When Sr₃LaY₃O₉ (space group R3) is calculated with GGA-PBEsol, the atomic volume is 16.4 Å^3/atom.
When LuAlTa2O8 (space group P2/m) is calculated with PET-OMAD-S (machine-learned potential), the atomic volume is 11.5 Å^3/atom.
We ran r2SCAN+D3(BJ) on CsK2P (space group Fm-3m) and found that its atomic volume is 32.3 Å^3/atom.
We ran r²SCAN on ω-tantalum (space group P6/mmm) and found that its atomic volume is 18.4 Å^3/atom. In experiments on Ta (P-421m), the volume is 18.41 Å³/atom (diffraction).
When Nb₂Pd (space group Fmmm) (biaxially strained by -0.5% in the (100) plane) is calculated with r²SCAN, the atomic volume is 16.7 Å^3/atom.
We ran MACE-MPA-0 (machine-learned potential) on NaCaIrH₆ (space group F4̄3m) and found that its atomic volume is 10.5 Å^3/atom.
We ran HSE06 on IrSnTe4 (space group C2/m) (+4.5% uniaxial strain along [001]) and found that its atomic volume is 28.4 Å^3/atom.
We ran SevenNet-0 (machine-learned potential) on ordered Cd₀.₂₅Zn₀.₇₅S (space group Amm2) and found that its atomic volume is 21.6 Å^3/atom.